First-principles data

Crystal  Space group  System  Theory  Remark  Atomic volume [Å³ per atom]  experiment
B2 RhIn  -  -  optB88-vdW  -  17.2  volume 16.32 Å³/atom (diffraction)
AlSF  P4/nmm  -  rev-vdW-DF2  -  13.4  -
Ba₂IrH₅  No. 107  -  N12-SX  -  16.3  -
TaSi₂CGe₂  No. 44  -  GGA-PBEsol  -  17.5  -
HfNbSn  No. 107  -  GGA-PBEsol  -  19.8  -
Sc₂TiTe₄  No. 65  -  HSE  -  27.8  -
In2Al2PBi3  P-4m2  -  r²SCAN  -  31.9  -
Sc₂HfGa₅  No. 107  -  PET-OMat-S (machine-learned potential)  -  18.3  -
LuCuSn  No. 186  -  PET-MAD-S 1.6 (machine-learned potential)  -  20.3  -
In6P4SbAs  Cm  +3% biaxial strain in the (010) plane  HSE  -  28.7  -
K₂TeBr₄I₂  No. 87  -1.5% equibiaxial strain in (001)  PET-MAD-S 1.6 (machine-learned potential)  -  36.4  -
K2TiRuC6  Fm-3m  -  WC  -  13.6  -
GaSCl  No. 160  -  r2SCAN+rVV10  -  23.2  -
Ta₈Cd  No. 139  -  MS0  -  17.8  -
LaPdMnGe₂  No. 119  -  BEEF-vdW  -  19.9  -
SiNH₆F  No. 160  -  vdW-DF3-opt1  -  10.0  -
SnGe₃  No. 156  uniaxial [11-20] strain of -1%  MACE-MPA-0 (machine-learned potential)  -  26.2  -
Rb₂NaAlF₆  No. 164  -  GGA-PBEsol  -  17.6  -
GaSbSe  No. 6  -  LDA  -  28.0  -
B2 VRu  -  uniaxial [111] strain of +3%  GGA-PBEsol  -  13.3  unstrained VRu (Pm-3m): volume 13.37 Å³/atom (diffraction)
CaLaRu2Sn2  P4mm  -  r2SCAN+rVV10+SOC  -  24.1  -
In₇P₆Sb  No. 160  -  GFN1-xTB (tight binding)  -  27.5  -
InAl₂BN₄  No. 111  -  PET-OMAD-S+D3(BJ) (machine-learned potential)  -  10.1  -
PdSn2  Fm-3m  +1.5% uniaxial strain along [001]  revTPSS  -  22.4  unstrained PdSn2 (I41/acd): volume 21.37 Å³/atom (diffraction)
Ru₃Al₅  No. 38  -  HSE  -  14.1  -
LaNi₂PC  No. 63  -  HSE  -  14.0  -
BaLaCuO4  I4mm  +1% biaxial strain in the (001) plane  HSE  doubtful: it relaxed to a cell whose proportions differ from the given one's by over 8%  14.2  -
In₂AlGaS₆  No. 1  -  PET-MAD-S 1.6 (machine-learned potential)  -  24.1  -
InN  F-43m  -2.4% biaxial strain in the (001) plane  GFN1-xTB (tight binding)  -  17.0  unstrained InN (P63mc): volume 15.39 Å³/atom (diffraction)
Co2Al5  C2/m  -  HSE  -  13.0  Co2Al5 (P63/mmc): volume 13.67 Å³/atom (diffraction)
Mg₂RuIn  No. 194  -  vdW-DF2  -  20.8  -
GaAlPAs  R3m  -3% uniaxial strain along [0001]  r²SCAN  -  21.2  -